Computed values

compound, space group, method, result, experiment
Te₂SO₇, "Pmn2₁, orthorhombic", "an optimally tuned hybrid (PBE-based, with a spin-orbit correction)", "theoretical excess of the least direct gap over the band gap, by the optimally tuned hybrid 0.06 eV", -
Li2CoPt6Ga3, I4/mmm, DFT-r2SCAN, shear modulus 77 GPa; Young's modulus 203 GPa, -
W₉C, "P1, triclinic", DFT-r2SCAN, theoretical band gap 0.0 eV, -
VRu₃Si₂(021) surface, "Cmcm, orthorhombic", DFT-r2SCAN, work function 4.4 eV, -
Co₂GeTe₅, "Pbam, orthorhombic", r²SCAN+rVV10, volume 24 Å³/atom, -
SnIrO4, P21/c, r²SCAN+rVV10, net moment 0.0 μB/atom, -
EuYBiAuO₆, "P1̄, triclinic", DFT-r2SCAN, density 8.42 g/cm³; energy above competing phases 18 meV/atom; cohesive energy 5.07 eV/atom; states at Fermi level 0.28 per eV per atom, -
LaBiZnO₄, "P4̄2₁m, tetragonal", r²SCAN+rVV10, density 7.44 g/cm³; energy above competing phases 70 meV/atom; cohesive energy 5.09 eV/atom, -
CdAlGeAs₃, "I4̄, tetragonal", r²SCAN+rVV10, volume 24 Å³/atom, -
SrFe₂S₄, "I422, tetragonal", DFT-r2SCAN, net moment 0.0 μB/atom, -
BeSi₃O, "P1, triclinic", DFT-r2SCAN, energy of formation -0.9 eV/atom, -
NaV₄O₈, "P1̄, triclinic", r²SCAN+U, energy of formation -2.4 eV/atom, -
MgMnFeS₃, "P1, triclinic", r²SCAN+rVV10, density 3.85 g/cm³; energy above competing phases 42 meV/atom; cohesive energy 4.31 eV/atom, -
cristobalite-type BAsO4, I-4, r²SCAN+rVV10, bulk modulus 60 GPa, "bulk modulus 49 GPa (powder, high-pressure X-ray diffraction)"
BaV₂OTe₂, "P4/mmm, tetragonal", r²SCAN+rVV10, net moment 0.0 μB/atom, -
MnGe₂, "Pmmm, orthorhombic", DFT-r2SCAN, density 6.72 g/cm³; energy above competing phases 112 meV/atom; cohesive energy 3.65 eV/atom; states at Fermi level 0.23 per eV per atom, -